C10H12N2O4 (#2) by HSE06+D3 → calculated minimum direct band gap 5.329 eV, mh* (harmonic average over directions) 1.964 mₑ
PdSeBr (#12), lattice fixed to that of PdSBr by evGW0@r²SCAN → calculated minimum direct band gap 2.031 eV
RbCuF6 (#148), lattice fixed to that of CsCuF6 by r²SCAN (remark: doubtful: two programs disagree under PBEsol) → calculated minimum direct band gap 1.301 eV
Ta2O5 (C2/m), -1.5% biaxial strain in the (010) plane by WC → calculated minimum direct band gap 3.285 eV; vs experimental value: unstrained Ta2O5 (Amm2): band gap = 4.0 eV (powder, diffuse reflectance)